DFT (LDA) run on ordered Cd0.5Hg0.5S0.75Se0.25 (space group Pmm2, no. 25) finished: mean atomic volume = 25.2 A^3/atom
r2SCAN+D3(BJ) run on PbSiC2 (space group P63mc, no. 186) finished: theoretical minimum direct energy gap = 0.879 eV
revPBE+D3(BJ) run on PbGeAs2 (space group R3m, no. 160) finished: DOS near E_F (about ±0.2 eV) = 0.163 states/eV per atom, mean carrier speed at the Fermi energy = 3.618 10⁵ m/s, C11 = 44.65 GPa, C12 = 2.70 GPa, C13 = 2.42 GPa, C33 = 44.31 GPa
PET-OMat-S (machine-learned potential) run on Ag4Te3 (space group R-3m) (remark: without LO-TO splitting) finished: highest-frequency Γ mode without LO–TO splitting = 118 cm-1
SCAN run on YGa3 (space group Pm-3m, no. 221) (remark: doubtful) finished: mean carrier speed at the Fermi energy = 7.958 10⁵ m/s
PBEsol+D3(BJ) run on AsAlO3 (space group R3m, no. 160), at p = 4.5 GPa finished: theoretical band gap = 3.49 eV
DFT-r2SCAN run on In3GaAs4 (space group R3m) finished: density = 5.472 g/cm3, nearest-neighbor distance averaged over all atoms = 2.571 Å, lattice parameter a = 4.244 Å, length of lattice vector c = 41.67 Å, As-site bond length averaged over the 4 nearest neighbours = 2.602 Å
DFT-PBE run on TeMoSe6 (space group Pmm2, no. 25) finished: density = 4.073 g/cm3, nearest-neighbor distance averaged over all atoms = 2.460 Å, lattice parameter a = 4.473 Å, unit-cell parameter b = 9.722 Å, length of lattice vector c = 6.538 Å, mean first-shell distance at the Se site = 2.544 Å
DFT-r2SCAN run on ordered W0.5Mo0.5Se1.5Te0.5, two-dimensional crystal (remark: doubtful) finished: E_vac − E_VBM = 5.51 eV
RPBE run on Ta (space group Im-3m) finished: DOS near E_F (about ±0.2 eV) = 1.374 states/eV per atom, mean carrier speed at the Fermi energy = 5.729 10⁵ m/s
r2SCAN+D3(BJ) run on orthorhombic Sb2Se3 (space group Pnma, no. 62), +3% equibiaxial strain in (100), other strain components zero finished: nearest-neighbor distance averaged over all atoms = 2.636 Å, shortest Se nearest-neighbour distance = 2.592 Å, maximum first-shell Se–neighbour separation r_max = 2.838 Å
DFT-PBE run on cubic perovskite SrNbO3 finished: mean atomic volume = 13.4 A^3/atom; vs measured: SrNbO3 (Pnma): volume 13.07 Å³/atom (diffraction)
PET-OMat-S+D3(BJ) (machine-learned potential) run on AlSb finished: modulus of rigidity (Hill average) = 28.20 GPa, isotropic Young's modulus in the Voigt–Reuss–Hill (VRH) scheme = 72.02 GPa, C11 = 78.56 GPa, C12 = 41.36 GPa, C44 = 37.28 GPa, Poisson's ratio (Voigt–Reuss–Hill average) = 0.277; vs measured: shear modulus 31.9 GPa, Young's modulus 79.4 GPa (zincblende, isotropic polycrystal average), C11 89.4 GPa (ZnS type, single crystal, adiabatic), C12 43.41 GPa (zinc blende, 300 K), C44 41.5 GPa (single crystal, 298 K, adiabatic), Poisson's ratio 0.26 (polycrystal, 298 K)
DFT-PBE run on SnPtSe4, two-dimensional crystal finished: theoretical band gap = 0.86 eV
DFT (LDA) run on γ-Ge3N4, biaxially strained by +2% in the (111) plane finished: theoretical minimum direct energy gap = 1.723 eV
DFT-PBEsol run on ordered Sn0.1Si0.4Ge0.5 (space group R3m, no. 160), uniaxial strain ε = +0.8% along [0001] finished: lattice parameter a = 3.984 Å, length of lattice vector c = 49.49 Å, density = 4.351 g/cm3, nearest-neighbor distance averaged over all atoms = 2.423 Å, shortest Sn nearest-neighbour distance = 2.546 Å, maximum first-shell Sn–neighbour separation r_max = 2.649 Å
MACE-MPA-0 (machine-learned potential) run on ordered Cd0.5Hg0.5S (space group P-4m2, no. 115), uniaxial strain ε = +2% along [110] finished: energy relative to the unstrained structure = 0.740 meV per atom, uniaxial normal stress (compression negative) = 0.459 GPa
DFT-r2SCAN run on ordered W0.75Mo0.25Se2 (space group P-6m2, no. 187) finished: orientationally averaged effective hole mass (harmonic average) = 0.897 m0
DFT-PBEsol run on In3GaTe4 (space group I422), +2.25% biaxial strain in the (001) plane finished: mean atomic volume = 30.4 A^3/atom
r2SCAN+rVV10 run on PbHgS2 (space group P3m1, no. 156) finished: theoretical band gap = 0.99 eV
DFT-PBE run on ordered GaP0.5As0.5 (space group P3m1, no. 156) finished: electron effective mass m* = 0.10 m0
DFT-PBE run on Al2TaNbO8 (space group Cm), -2% biaxial strain in the (001) plane finished: energy relative to the unstrained structure = 8.159 meV per atom, average in-plane stress (tensile positive) = -5.030 GPa
DFT-PBE run on GeSi3 (space group P21/m) finished: lowest optical phonon frequency at Γ (imaginary shown as negative) = 71.65 cm-1
DFT-PBEsol run on ordered GaAs0.75Sb0.25 (space group Cm, no. 8) finished: formation energy per atom = -0.23 eV/atom